According to DFT (PBEsol), BaMnPAs (space group I4/mmm) has a formation enthalpy of -0.7 eV atom⁻¹.
According to PBE0@PBE, BaHfMoO6 (space group F-43m) has a calculated minimum vertical band gap of 3.780 eV.
Measurements on unstrained AlSb (zincblende, F-43m) find a hole mass of 0.4 m_e (300 K). At the DFT (PBEsol) level, aluminum antimonide ((111) in-plane biaxial strain of +2%) shows a harmonic mean of the directional hole effective masses of 0.165 mₑ, a strain energy Es of 8.046 meV/atom and an average of the two in-plane principal stresses (tension taken as positive) of 2.167 GPa.
At the DFT (PBEsol) level, Zn4Te3O (space group Cm, #8) shows a calculated minimum vertical band gap of 0.917 eV.
According to DFT (LDA), InAlO3 (space group R3m) has an effective mass of electrons of 0.25 mₑ.
According to rigid-ion Morse (force field), ordered Mg0.75Zn0.25O (space group Cmmm, #65) ([010] axis strained uniaxially by -0.8%) has a strain energy Es of 0.473 meV/atom and a longitudinal stress in uniaxial tension (+) or compression (−) of -2.044 GPa.
Measurements on unstrained YFe3 (R-3m) find a saturation moment per atom of 1.31 μB. According to DFT (PBEsol), YFe3 (space group R-3m, #166) ([0001] axis strained uniaxially by +1.5%) has a magnetic moment of 1.2 μB per atom.
According to MACE-MPA-0 (machine-learned potential), Ti2NbCo8Cu (space group Pmm2) (+2% biaxial strain in the (001) plane, other dimensions held) has a strain energy Es of 12.53 meV/atom and an average of the two in-plane principal stresses (tension taken as positive) of 7.675 GPa.
At the WC level, AuPd (space group P4/mmm) (on the lattice of AuCu) shows a mean density of states in a window of roughly ±0.2 eV centred on EF of 0.719 states/eV per atom.
According to PBE+D3(BJ), 1T-SnSSe has a cell volume per atom of 24 Å^3/atom.
According to LDA+SOC, a freestanding sheet of ordered WSe1.5Te0.5 (in-plane εxx = εyy = +1%) (remark: doubtful) has an ionization potential of 5.3 eV.
According to PET-OMat-S (machine-learned potential), PtNi3Ge2Si2 (space group Pm, #6) (remark: without LO-TO splitting) has a highest phonon wavenumber at q = 0 (without LO–TO splitting) of 387 cm^-1.
At the GW (G0W0@PBE) level, bismuth antimonate (space group Cmmm, #65) ((001) in-plane biaxial strain of +1.6%) shows a calculated minimum vertical band gap of 2.782 eV.
According to SevenNet-l3i5 (machine-learned potential), VMnO3 (space group R32) (remark: without LO-TO splitting) has a highest phonon wavenumber at q = 0 (without LO–TO splitting) of 771 cm^-1.
At the DFT (PBEsol) level, a freestanding sheet of TaWS2Se2 (εyy = +1.6%, other strain components zero, y in-plane and ⊥ shortest lattice vector) shows an average nearest-neighbor distance ⟨dNN⟩ of 2.460 Å, a thickness between the outermost atoms of 3.416 Å, a shortest W nearest-neighbour distance of 2.407 Å and a largest W–ligand distance in the first coordination shell of 2.557 Å.
According to AM05, CoBi (space group P63/mmc) has a mean density of states in a window of roughly ±0.2 eV centred on EF of 0.957 states/eV per atom and a mean Fermi velocity ⟨vF⟩ of 3.786 10⁵ m/s.
At the DFT (PBEsol) level, Al7Te10 (space group R32) (+1% biaxial strain in the (10-10) plane, other dimensions held) shows a strain energy Es of 0.929 meV/atom and an average of the two in-plane principal stresses (tension taken as positive) of 0.506 GPa.
According to PBE+U, LiCrIrO4 (space group P4322, #95) has a formation enthalpy of -1.7 eV atom⁻¹.
At the DFT (r2SCAN) level, PbGeP2 (space group P3m1, #156) ((0001) in-plane biaxial strain of -1.2%) shows a calculated minimum vertical band gap of 0.793 eV.
When Fe3Se4 (C2/m) is measured, the formation enthalpy is -212.2 kJ/mol. At the WC level, triiron tetraselenide (space group C2/m, #12) (remark: doubtful: it includes the strain energy of another functional's geometry) shows a formation enthalpy of -0.2 eV atom⁻¹.
At the DFT (PBE) level, AsTaO4 (space group Cmmm, #65) shows a formation enthalpy of -1.9 eV atom⁻¹.
According to DFT (LDA), TaSi (space group P63/mmc, #194) (at 3 GPa) has a calculated band gap Eg of 0.0 eV.
At the TPSS level, B6N5Sb (space group Cm, #8) (remark: doubtful: it includes the strain energy of another functional's geometry) shows a formation enthalpy of -0.6 eV atom⁻¹.
At the DFT (PBEsol) level, InAl2B2N5 (space group R3m) shows a length of lattice vector a of 2.973 Å, a length of lattice vector c of 37.28 Å, a theoretical density of 4.546 g/cm^3 and an average nearest-neighbor distance ⟨dNN⟩ of 1.715 Å.